Calculated properties

With HSE06, we obtain for La3GaOS5 (space group #62) a theoretical bandgap of 2.01 eV. Experiment gives La3GaOS5 (Pnma) a band gap of 2.3 eV (diffuse reflectance).
Calculations on HgGeS (space group #11) with r²SCAN+rVV10 yield an enthalpy of formation of -0.12 eV per atom.
With PBEsol, we obtain for the (100) facet of Co$_{5}$Ga$_{6}$ (space group #71) (spin-restricted) a surface energy σ of 1.70 J/m^2.
Calculations on the (105) facet of Sc$_{4}$TaRu$_{5}$ (space group #123) with r²SCAN+rVV10 yield a surface energy σ of 2.52 J/m^2.
With r²SCAN+rVV10, we obtain for Pa$_{2}$VS$_{6}$ (space group #12) (elements: metals) an energy cost of the most favourable interchange of two atoms of different species of 1.94 eV.
With RPBE, we obtain for the (0001) surface of eta-Hf3N2 (space group R-3m) (slab: large) a RPBE ΔE$_{ads}$(*H) of -1.19 eV.
With r²SCAN+rVV10, we obtain for Er$_{2}$CoSn$_{6}$ (space group #65) (remark: 4f moments left out) a total magnetic moment per atom of 0.00 μB/atom.
With r2SCAN, we obtain for Sc2Zn16Ge (space group R3m) a mass density of 6.97 g cm⁻³, an energy above the convex hull of competing phases of 26 meV atom⁻¹, a cohesive energy (E$_{coh}$) of 2.05 eV per atom and an electronic DOS g(E$_{F}$) of 0.27 per eV per atom.